{"formula": "GaInPu2", "sg": "P4/mmm, no. 123", "xc": "PBEsol+SOC", "theoretical band gap [eV]": 0.0}
{"formula": "Al5Co2", "sg": "P63/mmc, no. 194", "case": "(11-20) in-plane biaxial strain of +1.6%", "xc": "SevenNet-0 (machine-learned potential)", "volume [Å³ per atom]": 14, "experiment": "unstrained Al5Co2 (P63/mmc): volume = 13.67 Å³/atom (diffraction)"}